Relaxed structures from a DFT study of K on Hf's site in HfZrO4 (Cmmm)

They can include metastable forms and reference structures, such as a clean host or a free molecule. Learned potentials proposed many of the starting structures, and made any amorphous part.

A periodic cell (Hf11KO48Zr12, charge -3), relaxed in r2SCAN with forces of up to 0.23 eV/Å left:
72
Lattice="6.855 -6.8707 0 -6.855 -6.8707 0 0 0 -9.7154" pbc="T T T"
Zr -0.005 -10.314 -8.083
O -3.416 -9 -8.092
O 3.418 -8.999 -8.092
O -0.007 -8.174 -8.089
Zr -3.425 -6.88 -8.112
Zr 3.405 -6.877 -8.116
O 0.003 -5.56 -8.086
O -3.436 -4.754 -8.094
O 3.414 -4.753 -8.094
Zr -0.004 -3.414 -8.082
O 0.016 -12.241 -7.762
O -0.003 -1.485 -7.788
Hf 3.42 -10.312 -6.472
O -4.748 -6.88 -6.474
Hf -0.004 -6.868 -6.471
O 4.74 -6.87 -6.481
Hf 6.85 -6.872 -6.483
O -1.373 -3.543 -6.452
Hf 3.422 -3.442 -6.474
O -1.372 -10.201 -6.448
O 1.365 -10.188 -6.447
O -2.07 -6.871 -6.447
O 2.063 -6.876 -6.444
O 1.364 -3.538 -6.45
O -0.002 -12.389 -4.86
Zr -0.001 -10.316 -4.857
O -3.488 -8.989 -4.859
O 3.492 -8.987 -4.859
O -0.009 -8.185 -4.859
Zr -3.434 -6.879 -4.858
Zr 3.433 -6.877 -4.857
O -0.003 -5.553 -4.858
O -3.495 -4.764 -4.859
O 3.485 -4.763 -4.859
Zr -0.003 -3.426 -4.861
O -0.006 -1.353 -4.86
O -1.374 -10.199 -3.271
O 1.367 -10.189 -3.269
O -2.068 -6.871 -3.272
O 2.063 -6.876 -3.272
O -1.371 -3.544 -3.268
O 1.363 -3.534 -3.268
O -4.747 -6.881 -3.24
Hf -0.001 -6.87 -3.245
O 4.744 -6.87 -3.24
Hf -3.432 -3.44 -3.248
Hf 3.423 -3.442 -3.244
Hf 0.001 -0.003 -3.237
O 0.008 -12.241 -1.958
O -0.013 -1.486 -1.931
Zr -0.004 -10.314 -1.638
O -3.415 -9 -1.626
O 3.424 -9 -1.626
O -0.011 -8.176 -1.629
Zr -3.415 -6.877 -1.606
Zr 3.412 -6.878 -1.607
O 0 -5.558 -1.633
O -3.435 -4.752 -1.624
O 3.417 -4.753 -1.624
Zr -0.003 -3.416 -1.635
K -0.006 -13.7 -0.002
O -1.353 -10.323 -0.002
O 1.346 -10.308 -0.003
O -4.547 -6.911 -0.003
O -2.032 -6.857 0
Hf -0.008 -6.86 -0.004
O 2.017 -6.88 -0.005
O 4.537 -6.878 -0.001
Hf -3.432 -3.44 0
O -1.355 -3.436 0
O 1.348 -3.429 -0.002
Hf 3.421 -3.441 -0.002

A periodic cell (Hf11KO48Zr12, charge +1), relaxed in r2SCAN with forces of up to 0.40 eV/Å left:
72
Lattice="6.855 -6.8707 0 -6.855 -6.8707 0 0 0 -9.7154" pbc="T T T"
O -1.39 -10.379 -9.683
O -2.181 -6.821 -9.678
O -4.917 -5.608 -8.668
Zr 3.504 -6.882 -8.157
Zr -0.045 -10.118 -8.118
O -3.459 -9.02 -8.12
O 3.449 -9.025 -8.101
O -0.164 -8.137 -8.101
O -0.037 -5.589 -8.111
O -3.655 -4.851 -8.107
O 3.353 -4.78 -8.123
Zr -0.062 -3.461 -8.099
O 0.737 -12.285 -7.971
Zr -3.153 -7.065 -7.912
O -0.07 -1.513 -7.787
O -1.376 -10.413 -6.543
O 1.317 -10.152 -6.501
O -4.696 -7.015 -6.521
O 2.122 -6.918 -6.494
O 4.825 -6.773 -6.506
O -1.455 -3.627 -6.48
O 1.315 -3.583 -6.473
Hf 3.357 -3.52 -6.468
Hf 3.363 -10.191 -6.398
Hf 0.103 -6.823 -6.446
Hf 0.036 -0.137 -6.42
O -2.037 -6.851 -6.346
O 0.118 -12.425 -4.907
Zr -0.04 -10.34 -4.87
O -3.485 -8.994 -4.901
O 0.006 -8.215 -4.909
Zr 3.459 -6.834 -4.867
O -3.601 -4.761 -4.895
Zr -0.052 -3.49 -4.86
O 0.054 -1.369 -4.885
O 3.476 -8.972 -4.835
Zr -3.575 -6.87 -4.844
O 0.067 -5.589 -4.845
O 3.42 -4.754 -4.841
O -2.032 -6.868 -3.381
Hf 3.365 -10.361 -3.254
O -1.407 -10.244 -3.287
O 1.308 -10.201 -3.264
Hf 0.103 -6.96 -3.268
O 2.118 -6.904 -3.254
O 4.785 -6.807 -3.293
O -1.436 -3.63 -3.309
O 1.319 -3.553 -3.276
Hf 3.365 -3.389 -3.257
Hf 0.002 -13.713 -3.22
O -4.696 -6.894 -3.13
O -0.108 -1.544 -2.051
O 0.036 -12.31 -1.843
Zr -3.122 -6.861 -1.78
O 3.451 -8.983 -1.685
O -0.085 -5.607 -1.666
O 3.406 -4.734 -1.654
Zr -0.075 -3.457 -1.668
Zr -0.065 -10.365 -1.641
O -3.471 -8.922 -1.57
O -0.154 -8.182 -1.617
Zr 3.534 -6.833 -1.621
O -3.514 -4.79 -1.581
Hf 3.381 -10.171 -0.1
K -6.513 -7.176 -0.086
O 1.305 -10.148 -0.017
O 2.053 -6.909 -0.036
O 4.696 -6.861 -0.014
Hf 0.04 -6.835 -0.047
O -1.426 -3.495 -0.001
Hf 3.371 -3.5 -0.028
O 1.287 -3.407 -0.029

A periodic cell (Hf11KO48Zr12, atomic moments summing to 0.9 μB), relaxed in r2SCAN with forces of up to 0.79 eV/Å left:
72
Lattice="6.855 -6.8707 0 -6.855 -6.8707 0 0 0 -9.7154" pbc="T T T"
O -1.365 -10.344 -9.688
O -2.197 -6.881 -9.694
O 4.613 -6.825 -9.712
O -5.141 -5.8 -8.778
Zr -0.01 -10.141 -8.119
O 3.413 -8.973 -8.087
O -3.484 -8.942 -8.122
O -0.072 -8.158 -8.091
Zr 3.415 -6.853 -8.149
O -0.065 -5.597 -8.118
O -3.287 -4.737 -8.081
O 3.368 -4.735 -8.118
Zr -0.036 -3.478 -8.089
O 0.575 -12.378 -8.038
Zr -3.289 -6.877 -7.947
O -0.002 -1.538 -7.746
O -1.356 -10.381 -6.547
O 1.347 -10.255 -6.511
Hf 3.426 -10.261 -6.453
O -4.747 -6.938 -6.462
O 2.083 -6.871 -6.464
O 4.796 -6.785 -6.527
O 1.345 -3.598 -6.46
Hf 3.382 -3.454 -6.483
O -2.077 -6.854 -6.399
Hf 0.054 -6.822 -6.448
O -1.382 -3.563 -6.435
Hf -0.007 -0.132 -6.416
O 0.061 -12.422 -4.899
Zr -0.017 -10.346 -4.875
O -3.476 -8.982 -4.879
O 3.488 -8.966 -4.85
O -0.005 -8.223 -4.915
Zr -3.545 -6.858 -4.853
Zr 3.463 -6.842 -4.875
O -3.541 -4.757 -4.869
O 3.467 -4.746 -4.867
O 0.036 -1.368 -4.877
O 0.017 -5.594 -4.841
Zr -0.014 -3.477 -4.848
O -1.376 -10.257 -3.279
O 1.331 -10.215 -3.271
Hf 0.09 -6.957 -3.27
O -2.036 -6.888 -3.349
O 2.103 -6.893 -3.271
O 4.771 -6.82 -3.266
O -1.407 -3.619 -3.293
O 1.36 -3.605 -3.277
Hf 3.4 -3.426 -3.257
Hf -0.003 -13.709 -3.228
Hf 3.404 -10.306 -3.248
O -4.711 -6.867 -3.162
O -0.03 -1.58 -2.117
O 0.042 -12.332 -1.823
Zr -3.172 -6.854 -1.783
O -0.098 -5.621 -1.659
Zr -0.031 -3.482 -1.664
Zr -0.024 -10.383 -1.639
O 3.455 -8.988 -1.641
O -3.486 -8.923 -1.598
O -0.113 -8.202 -1.628
Zr 3.48 -6.849 -1.611
O -3.485 -4.788 -1.58
O 3.422 -4.726 -1.631
K 0.107 -0.414 -0.101
Hf 3.415 -10.254 -0.014
O 1.331 -10.182 -0.013
Hf -0.014 -6.869 -0.045
O 2.003 -6.879 -0.038
O -1.363 -3.399 -0.019
O 1.312 -3.415 -0.019
Hf 3.397 -3.443 -0.013

A periodic cell (Hf23KO96Zr24, charge -3), relaxed in r2SCAN:
144
Lattice="-13.71 0 0 -6.855 -6.8707 9.7154 -6.855 6.8707 9.7154" pbc="T T T"
Zr -10.276 0.001 1.604
Zr -3.437 0.001 1.603
O -15.816 0.003 3.256
Hf -13.71 0.002 3.266
O -11.603 0 3.258
O -8.918 0.002 3.273
Hf -6.855 0.002 3.253
O -4.792 0.001 3.274
O -17.104 -2.11 4.846
O -10.313 -2.111 4.847
Zr -10.283 0.002 4.845
Zr -3.425 0.002 4.844
O -17.105 2.115 4.846
O -10.314 2.115 4.846
Zr -13.709 -3.431 4.852
Zr -6.854 -3.434 4.863
O -13.709 -1.34 4.946
O -6.855 -1.315 4.851
O -13.708 1.346 4.947
O -6.854 1.323 4.851
Zr -6.854 3.439 4.862
O -8.22 -3.326 6.441
O -5.488 -3.323 6.44
O -8.22 3.338 6.442
O -5.489 3.34 6.442
Hf -17.143 -3.42 6.474
O -15.058 -3.444 6.486
O -12.361 -3.443 6.486
Hf -10.275 -3.421 6.474
O -15.795 0.003 6.494
Hf -13.709 0.003 6.496
O -11.623 0.002 6.494
O -8.937 0.004 6.482
Hf -6.854 0.004 6.486
O -4.771 0.003 6.481
Hf -17.142 3.425 6.474
O -15.057 3.449 6.485
Hf -10.275 3.425 6.474
O -12.361 3.451 6.485
O -6.85 -5.375 7.726
O -6.858 5.395 7.746
O -13.709 -5.542 8.089
O -17.133 -4.744 8.079
O -10.288 -4.744 8.078
Zr -13.709 -3.445 8.092
Zr -6.854 -3.45 8.085
O -17.131 -2.108 8.111
O -10.286 -2.109 8.112
O -13.709 -1.33 8.119
O -6.855 -1.3 8.096
Zr -17.143 0.003 8.093
Zr -10.276 0.002 8.093
O -13.709 1.336 8.118
O -6.854 1.312 8.093
O -17.132 2.114 8.111
O -10.287 2.113 8.111
Zr -13.709 3.451 8.092
Zr -6.854 3.467 8.086
O -17.124 4.748 8.077
O -10.29 4.748 8.078
O -13.711 5.548 8.091
O -15.733 -6.86 9.716
Hf -13.71 -6.866 9.715
O -11.687 -6.866 9.715
K -6.855 -6.835 9.715
O -19.217 -3.462 9.715
Hf -17.144 -3.454 9.715
O -15.058 -3.451 9.715
O -12.36 -3.45 9.715
Hf -10.275 -3.455 9.715
O -8.201 -3.465 9.715
O -18.48 0.004 9.715
O -15.792 0.003 9.715
Hf -13.709 0.003 9.715
O -11.626 0.003 9.715
O -8.938 0.005 9.715
Hf -6.854 0.01 9.715
O -19.216 3.468 9.715
Hf -17.144 3.46 9.715
O -15.057 3.455 9.715
O -12.361 3.456 9.715
Hf -10.274 3.459 9.715
O -8.202 3.466 9.716
O -18.254 6.853 9.715
O -9.165 6.866 9.716
O -13.708 -5.542 11.342
Zr -20.564 -3.45 11.346
Zr -13.709 -3.445 11.338
O -17.131 -2.108 11.319
O -10.286 -2.109 11.319
O -20.564 -1.3 11.335
O -13.709 -1.33 11.312
Zr -17.142 0.003 11.337
Zr -10.276 0.002 11.337
O -20.564 1.312 11.337
O -13.709 1.336 11.312
O -17.132 2.114 11.32
O -10.287 2.113 11.32
Zr -20.564 3.467 11.345
Zr -13.709 3.451 11.339
O -13.71 5.548 11.34
O -17.134 -4.744 11.352
O -10.289 -4.744 11.352
O -17.125 4.748 11.354
O -10.291 4.748 11.353
O -20.558 -5.375 11.705
O -20.565 5.395 11.684
O -15.058 -3.445 12.945
O -12.361 -3.443 12.945
O -22.647 0.004 12.949
Hf -20.564 0.004 12.944
O -18.481 0.003 12.95
O -15.795 0.003 12.937
Hf -13.709 0.003 12.934
O -11.623 0.002 12.937
O -15.057 3.45 12.946
O -12.361 3.45 12.946
Hf -17.144 -3.42 12.956
Hf -10.275 -3.42 12.956
O -21.93 -3.326 12.989
O -19.198 -3.322 12.991
O -21.93 3.339 12.989
O -19.199 3.34 12.989
Hf -17.142 3.425 12.957
Hf -10.275 3.425 12.957
O -13.71 -1.34 14.485
O -13.709 1.346 14.483
Zr -20.564 -3.434 14.568
O -17.104 -2.11 14.584
O -10.313 -2.11 14.584
O -20.565 -1.315 14.579
Zr -23.993 0.002 14.586
Zr -17.135 0.002 14.586
O -20.564 1.323 14.58
O -17.105 2.115 14.585
O -10.314 2.115 14.585
O -22.627 0.003 16.158
Hf -20.564 0.002 16.178
O -18.501 0.001 16.158
O -15.816 0.004 16.174
Hf -13.709 0.002 16.164
O -11.602 0 16.173
Zr -23.983 0.002 17.827
Zr -17.144 0.001 17.827

A periodic cell (Hf23KO96Zr24, charge -1), relaxed in r2SCAN with forces of up to 0.14 eV/Å left:
144
Lattice="-13.71 0 0 -6.855 -6.8707 9.7154 -6.855 6.8707 9.7154" pbc="T T T"
Zr -3.485 -0.01 1.591
Zr -10.277 0.068 1.751
O -15.775 0.071 3.206
Hf -13.692 -0.106 3.318
O -8.947 0.021 3.295
Hf -6.847 -0.001 3.255
O -4.795 -0.016 3.287
O -11.607 -0.043 3.397
O -17.08 -2.123 4.84
O -6.878 -1.342 4.838
Zr -17.098 -0.004 4.84
O -6.863 1.291 4.847
O -10.28 -2.114 4.868
O -13.72 -1.365 4.946
Zr -10.268 0.011 4.925
O -13.698 1.308 4.931
O -17.082 2.102 4.858
O -10.304 2.121 4.852
Zr -13.693 3.39 4.858
Zr -6.831 3.434 4.87
O -5.489 -3.381 6.433
O -5.462 3.24 6.428
O -8.217 3.262 6.43
O -15.06 -3.484 6.491
O -12.356 -3.476 6.477
Hf -17.142 -3.421 6.474
Hf -10.265 -3.435 6.475
O -8.198 -3.424 6.462
O -15.781 -0.004 6.49
Hf -13.704 -0.006 6.516
O -11.622 -0.007 6.525
O -8.914 -0.016 6.527
Hf -6.831 -0.046 6.474
O -4.748 -0.02 6.459
Hf -17.143 3.413 6.47
O -15.055 3.434 6.48
O -12.361 3.435 6.487
Hf -10.259 3.416 6.484
O -6.804 5.267 7.549
O -6.773 -5.509 7.858
O -13.788 -5.582 8.086
O -17.166 -4.784 8.104
O -10.306 -4.755 8.078
Zr -6.829 -3.56 8.087
Zr -13.689 -3.461 8.092
O -17.106 -2.12 8.102
O -10.266 -2.127 8.115
O -6.835 -1.364 8.081
O -13.703 -1.348 8.108
Zr -17.129 -0.003 8.088
Zr -10.268 -0.014 8.114
O -6.829 1.248 8.098
O -13.712 1.319 8.12
O -17.119 2.124 8.116
O -10.282 2.102 8.123
Zr -13.715 3.425 8.096
Zr -6.848 3.369 8.064
O -10.268 4.749 8.086
O -17.209 4.804 8.094
O -13.795 5.535 8.093
K -6.91 6.365 9.634
O -9.172 -6.788 9.728
O -12.347 -3.469 9.715
Hf -10.256 -3.473 9.715
O -8.167 -3.525 9.748
O -19.179 -3.427 9.717
Hf -17.101 -3.443 9.739
O -15.033 -3.434 9.697
Hf -6.832 -0.07 9.678
O -18.473 -0.013 9.706
O -15.79 -0.006 9.714
Hf -13.711 -0.022 9.716
O -11.622 -0.023 9.72
O -8.913 -0.033 9.714
Hf -10.277 3.447 9.716
O -19.231 3.467 9.713
Hf -17.146 3.469 9.721
O -15.07 3.462 9.71
O -12.364 3.461 9.711
O -8.189 3.475 9.706
O -11.755 6.835 9.701
O -15.957 6.862 9.716
Hf -13.788 6.851 9.722
O -18.903 -6.134 10.674
O -13.766 -5.566 11.327
O -10.341 -4.766 11.341
Zr -13.7 -3.457 11.338
Zr -20.491 -3.403 11.324
O -17.142 -2.088 11.327
O -10.242 -2.132 11.332
O -20.538 -1.369 11.345
O -13.707 -1.348 11.305
Zr -17.146 0.02 11.326
Zr -10.253 -0.018 11.302
O -20.56 1.24 11.318
O -13.718 1.325 11.293
O -17.139 2.135 11.318
O -10.274 2.096 11.309
Zr -13.717 3.433 11.333
O -17.207 4.803 11.332
O -13.775 5.543 11.335
O -20.059 -5.602 11.391
O -16.924 -4.684 11.398
Zr -20.567 3.357 11.352
O -10.274 4.741 11.357
O -20.567 5.287 11.788
O -21.867 -3.569 12.903
O -12.338 -3.492 12.937
Hf -10.264 -3.468 12.943
O -22.642 -0.02 12.937
O -15.796 -0.001 12.93
Hf -13.729 -0.011 12.914
O -11.631 -0.004 12.887
O -15.069 3.439 12.934
O -12.363 3.438 12.935
O -19.181 -3.394 12.982
Hf -17.093 -3.392 12.976
O -15.02 -3.408 12.968
Hf -20.555 -0.011 12.96
O -18.48 -0.01 12.954
O -21.934 3.257 12.995
O -19.202 3.273 13.005
Hf -10.276 3.401 12.951
Hf -17.157 3.455 12.958
O -13.671 -1.347 14.451
Zr -10.347 -0.011 14.478
O -13.696 1.324 14.473
O -17.087 -2.097 14.611
O -10.28 -2.127 14.557
O -20.582 -1.359 14.564
Zr -17.112 0.014 14.575
O -20.566 1.274 14.589
O -17.102 2.117 14.569
O -10.319 2.092 14.582
Zr -20.576 3.387 14.575
Zr -13.717 3.42 14.565
O -22.627 -0.014 16.106
Hf -13.712 0 16.141
Hf -20.507 -0.043 16.178
O -18.497 -0.01 16.158
O -15.806 0.021 16.185
O -11.573 0 16.158
Zr -23.834 0.019 17.623
Zr -17.149 0.003 17.833

A periodic cell (Hf23KO96Zr24, charge +1), relaxed in r2SCAN with forces of up to 0.15 eV/Å left:
144
Lattice="-13.71 0 0 -6.855 -6.8707 9.7154 -6.855 6.8707 9.7154" pbc="T T T"
Hf -6.809 0.008 0.01
Zr -3.32 -0.003 1.581
Zr -10.003 -0.176 1.841
O -4.708 -0.016 3.242
O -15.693 0.118 3.232
O -11.517 -0.114 3.292
Hf -6.722 0.008 3.263
Hf -13.622 -0.116 3.365
O -8.851 0.02 3.383
O -17.081 -2.104 4.834
O -6.825 -1.323 4.838
Zr -17.08 0.017 4.843
O -6.805 1.308 4.842
O -10.374 2.125 4.843
O -10.302 -2.116 4.863
O -13.675 -1.341 4.946
O -13.634 1.328 4.928
O -17.115 2.126 4.867
Zr -13.731 3.424 4.868
Zr -6.877 3.428 4.857
Zr -10.309 0.013 4.966
Hf -17.169 -3.432 6.416
O -8.22 -3.381 6.444
O -5.504 -3.343 6.442
O -8.248 3.277 6.417
O -5.504 3.349 6.422
Hf -17.178 3.471 6.448
O -15.079 -3.47 6.481
O -12.377 -3.457 6.51
Hf -10.284 -3.411 6.5
O -15.77 0.026 6.489
Hf -13.708 0.026 6.545
O -11.621 -0.01 6.547
O -8.92 0.009 6.507
Hf -6.827 -0.027 6.47
O -4.736 -0.002 6.451
Hf -10.295 3.397 6.528
O -15.082 3.456 6.48
O -12.388 3.469 6.495
O -6.919 5.354 7.644
O -6.783 -5.445 7.832
O -17.117 -2.086 8.05
O -13.788 -5.572 8.093
O -17.194 -4.763 8.108
O -10.277 -4.753 8.091
Zr -13.733 -3.45 8.094
Zr -6.874 -3.496 8.077
O -10.27 -2.115 8.125
O -13.733 -1.337 8.116
O -6.86 -1.309 8.093
Zr -10.252 -0.012 8.14
Zr -17.137 0.052 8.077
O -13.713 1.336 8.131
O -6.815 1.305 8.072
O -17.155 2.145 8.086
O -10.312 2.104 8.132
Zr -13.737 3.445 8.105
Zr -6.893 3.441 8.066
O -10.256 4.75 8.084
O -17.184 4.833 8.121
O -13.808 5.559 8.108
Hf -17.159 -3.303 9.613
K -20.216 6.578 9.635
O -15.925 -6.827 9.749
O -8.991 -6.842 9.72
O -15.11 -3.488 9.732
O -12.385 -3.463 9.712
Hf -10.295 -3.466 9.721
O -19.223 -3.327 9.712
O -18.469 -0.019 9.702
O -15.8 -0.005 9.706
Hf -13.71 -0.012 9.73
O -11.625 -0.023 9.723
O -8.912 0.011 9.725
Hf -6.831 0.039 9.664
Hf -17.168 3.42 9.695
O -15.096 3.45 9.712
O -8.213 3.444 9.713
O -19.245 3.531 9.706
O -12.385 3.496 9.717
Hf -10.296 3.46 9.726
O -11.651 6.85 9.712
O -8.194 -3.5 9.757
O -18.624 -5.625 10.821
O -13.741 -5.561 11.335
O -17.379 -4.846 11.336
O -10.318 -4.765 11.334
Zr -13.729 -3.445 11.336
Zr -20.57 -3.238 11.322
O -17.126 -2.145 11.33
O -10.253 -2.122 11.334
O -20.579 -1.265 11.34
O -13.739 -1.342 11.313
Zr -17.142 0.005 11.329
Zr -10.26 -0.004 11.313
O -20.539 1.314 11.325
O -13.731 1.331 11.303
O -17.163 2.11 11.317
O -10.3 2.11 11.316
Zr -20.596 3.435 11.347
Zr -13.739 3.437 11.335
O -17.18 4.745 11.336
O -13.825 5.566 11.336
O -10.247 4.757 11.353
O -19.816 -5.413 11.51
O -20.574 5.396 11.701
O -21.894 -3.534 12.909
O -15.123 -3.511 12.917
O -12.376 -3.472 12.93
Hf -10.299 -3.463 12.936
O -18.483 -0.018 12.947
O -15.812 0 12.944
Hf -13.74 -0.002 12.929
O -11.641 -0.009 12.888
O -15.088 3.441 12.944
Hf -10.29 3.425 12.934
O -12.376 3.479 12.922
O -19.224 -3.294 12.977
O -22.649 0.023 12.953
Hf -20.567 0.065 12.97
O -21.934 3.311 13.004
O -19.218 3.338 12.993
Hf -17.172 3.386 12.994
Hf -17.183 -3.306 13.066
O -10.29 -2.108 14.539
O -13.697 -1.347 14.464
Zr -10.37 -0.004 14.487
O -13.67 1.341 14.475
O -17.114 -2.095 14.627
O -20.571 -1.323 14.559
Zr -17.142 0.036 14.587
O -20.513 1.31 14.608
O -17.146 2.116 14.595
O -10.351 2.106 14.564
Zr -20.573 3.397 14.585
Zr -13.718 3.44 14.562
O -22.584 0.02 16.057
Hf -13.694 0.027 16.148
O -15.785 0.053 16.142
Hf -20.463 -0.042 16.185
O -18.458 -0.019 16.207
O -11.547 -0.01 16.212
Zr -23.727 0.038 17.614
Zr -17.018 0.004 17.838

A periodic cell (Hf11KO48Zr12, charge +1), relaxed in HSE06 with forces of up to 0.44 eV/Å left:
72
Lattice="6.855 -6.8707 0 -6.855 -6.8707 0 0 0 -9.7154" pbc="T T T"
O -1.376 -10.373 -9.682
O -2.212 -6.82 -9.681
O -4.924 -5.617 -8.644
Zr 3.504 -6.884 -8.153
Zr -0.034 -10.126 -8.117
O -3.457 -9.019 -8.116
O 3.452 -9.026 -8.103
O -0.161 -8.149 -8.106
O -0.028 -5.585 -8.111
O -3.765 -4.89 -8.135
O 3.356 -4.792 -8.124
Zr -0.061 -3.46 -8.098
O 0.765 -12.27 -7.962
Zr -3.154 -7.073 -7.909
O -0.069 -1.517 -7.794
O -1.36 -10.416 -6.548
O 1.303 -10.119 -6.482
O -4.68 -7.022 -6.505
O 2.136 -6.925 -6.486
O 4.817 -6.782 -6.511
O -1.444 -3.62 -6.486
O 1.307 -3.576 -6.472
Hf 3.36 -3.528 -6.468
Hf 3.36 -10.184 -6.391
O -2.042 -6.851 -6.359
Hf 0.111 -6.829 -6.447
Hf 0.039 -0.133 -6.42
O 0.1 -12.412 -4.906
Zr -0.046 -10.334 -4.87
O -3.47 -8.99 -4.9
O -0.008 -8.214 -4.898
Zr 3.469 -6.833 -4.869
O 0.064 -5.58 -4.85
O -3.594 -4.771 -4.902
Zr -0.055 -3.492 -4.864
O 0.038 -1.377 -4.887
O 3.482 -8.966 -4.838
Zr -3.555 -6.873 -4.844
O 3.423 -4.764 -4.841
O -2.039 -6.858 -3.367
O -1.396 -10.251 -3.281
O 1.299 -10.207 -3.267
Hf 0.109 -6.952 -3.262
O 2.134 -6.903 -3.264
O 4.774 -6.808 -3.288
O -1.42 -3.621 -3.308
Hf -3.489 -3.503 -3.258
O 1.308 -3.543 -3.281
Hf 3.367 -3.384 -3.256
Hf 0.001 -13.709 -3.224
O -4.688 -6.895 -3.149
O -0.112 -1.542 -2.035
O 0.036 -12.304 -1.84
Zr -3.129 -6.859 -1.789
O 3.451 -8.977 -1.691
O -0.072 -5.595 -1.658
O 3.406 -4.743 -1.652
Zr -0.068 -3.45 -1.669
Zr -0.064 -10.366 -1.644
O -3.476 -8.915 -1.574
O -0.144 -8.187 -1.618
Zr 3.53 -6.833 -1.622
O -3.513 -4.794 -1.588
Hf 3.386 -10.166 -0.106
K -6.513 -7.163 -0.078
O 1.298 -10.158 -0.021
O 2.068 -6.916 -0.034
O 4.675 -6.868 -0.014
Hf 0.05 -6.834 -0.049
O -1.414 -3.498 -0.001
Hf 3.374 -3.504 -0.029
O 1.278 -3.395 -0.028

A periodic cell (Hf11KO48Zr12, charge -1), relaxed in HSE06 with forces of up to 0.42 eV/Å left:
72
Lattice="6.855 -6.8707 0 -6.855 -6.8707 0 0 0 -9.7154" pbc="T T T"
Hf -3.42 -10.275 -9.714
O -1.321 -10.34 -9.689
Hf 3.459 -10.273 -9.701
O -2.25 -6.879 -9.712
O 4.51 -6.755 -9.706
O -5.186 -6.119 -8.819
O 0.538 -12.444 -8.106
Zr 0.068 -10.242 -8.117
O -3.471 -8.914 -8.108
O 3.413 -8.938 -8.09
O -0.038 -8.222 -8.092
Zr 3.343 -6.83 -8.138
O -0.066 -5.613 -8.12
O -3.22 -4.675 -8.06
O 3.359 -4.717 -8.109
Zr 0.002 -3.498 -8.082
Zr -3.418 -6.783 -8.001
O -0.006 -1.579 -7.728
O -1.312 -10.395 -6.561
Hf -3.439 -10.284 -6.49
Hf 3.471 -10.26 -6.462
O 1.362 -10.239 -6.472
Hf 0.007 -6.851 -6.456
O -2.117 -6.833 -6.45
O 4.755 -6.786 -6.544
Hf -0.018 -0.093 -6.473
O -4.759 -6.902 -6.391
O 2.062 -6.863 -6.431
O 1.365 -3.592 -6.444
O -1.331 -3.549 -6.419
O 0.01 -12.406 -4.903
Zr -0.001 -10.347 -4.873
O -3.435 -8.959 -4.867
O -0.055 -8.228 -4.894
Zr -3.48 -6.838 -4.876
Zr 3.474 -6.828 -4.878
O -0.018 -5.593 -4.852
O -3.492 -4.742 -4.858
O 3.499 -4.739 -4.869
O 0.005 -1.362 -4.902
O 3.518 -8.937 -4.842
Zr 0.004 -3.453 -4.847
Hf -3.428 -10.292 -3.254
O -1.345 -10.271 -3.262
O 1.346 -10.228 -3.279
O -2.062 -6.87 -3.278
Hf 0.077 -6.934 -3.261
O 2.093 -6.873 -3.29
O -1.365 -3.604 -3.277
O 1.378 -3.629 -3.291
Hf -0.011 -13.717 -3.249
Hf 3.439 -10.274 -3.241
O -4.716 -6.84 -3.219
O 4.742 -6.824 -3.236
O 0.045 -1.598 -2.135
O 0.046 -12.336 -1.829
Zr -3.266 -6.831 -1.783
Zr 0.022 -3.488 -1.658
Zr 0.009 -10.404 -1.638
O 3.468 -8.959 -1.625
O -3.494 -8.907 -1.606
O -0.083 -8.222 -1.638
Zr 3.413 -6.834 -1.605
O -0.077 -5.618 -1.636
O -3.461 -4.77 -1.592
O 3.418 -4.715 -1.623
K -0.095 -0.463 -0.094
O 1.365 -10.236 -0.017
Hf -0.068 -6.921 -0.033
O 1.961 -6.885 -0.032
O -1.31 -3.37 -0.03
O 1.334 -3.421 -0.009

A periodic cell (Hf11KO48Zr12, charge -3), relaxed in HSE06 with forces of up to 0.18 eV/Å left:
72
Lattice="6.855 -6.8707 0 -6.855 -6.8707 0 0 0 -9.7154" pbc="T T T"
Hf -0.003 -6.862 -9.714
O 4.531 -6.877 -9.713
Zr -0.005 -10.311 -8.081
O -3.42 -8.993 -8.092
O 3.42 -8.992 -8.095
O -0.007 -8.183 -8.09
Zr -3.417 -6.877 -8.117
Zr 3.401 -6.877 -8.115
O 0.003 -5.554 -8.086
O -3.436 -4.759 -8.096
O 3.416 -4.758 -8.095
Zr -0.006 -3.419 -8.086
O 0.012 -12.233 -7.771
O -0.004 -1.495 -7.792
O -1.361 -10.206 -6.451
O -4.736 -6.879 -6.481
Hf -0.005 -6.872 -6.475
O 4.731 -6.872 -6.485
Hf 6.85 -6.871 -6.482
O -1.359 -3.537 -6.452
Hf -3.432 -3.44 -6.476
Hf 3.426 -3.441 -6.473
O 1.356 -10.196 -6.447
O -2.082 -6.87 -6.448
O 2.072 -6.876 -6.444
O 1.352 -3.532 -6.449
O -0.002 -12.382 -4.859
Zr -0.005 -10.315 -4.862
O -3.491 -8.98 -4.86
O 3.489 -8.983 -4.858
O -0.008 -8.191 -4.86
Zr -3.433 -6.876 -4.861
Zr 3.431 -6.877 -4.864
O -0.002 -5.548 -4.86
O -3.496 -4.767 -4.859
O 3.483 -4.77 -4.859
Zr -0.006 -3.43 -4.857
O -0.005 -1.362 -4.859
O -1.358 -10.204 -3.269
O 1.352 -10.195 -3.271
O -2.083 -6.871 -3.271
O 2.076 -6.876 -3.274
O -1.361 -3.54 -3.267
O 1.354 -3.532 -3.267
O -4.735 -6.879 -3.237
Hf -0.003 -6.872 -3.247
O 4.728 -6.871 -3.238
Hf -3.432 -3.44 -3.241
Hf 3.428 -3.439 -3.246
Hf -0.002 -0.002 -3.235
O 0.005 -12.233 -1.949
O -0.012 -1.495 -1.927
Zr -0.004 -10.311 -1.634
O -3.418 -8.993 -1.625
O 3.421 -8.99 -1.624
O -0.009 -8.179 -1.628
Zr -3.413 -6.877 -1.599
Zr 3.409 -6.877 -1.601
O 0.001 -5.556 -1.631
O -3.436 -4.762 -1.622
O 3.419 -4.759 -1.624
Zr -0.006 -3.419 -1.635
K -0.006 -13.706 -0.002
O -1.342 -10.325 0
O 1.335 -10.314 -0.001
O -4.543 -6.905 -0.002
O -2.035 -6.86 -0.001
O 2.029 -6.876 -0.002
Hf -3.432 -3.44 -0.003
O -1.345 -3.434 -0.002
O 1.338 -3.427 -0.003
Hf 3.423 -3.439 -0.002
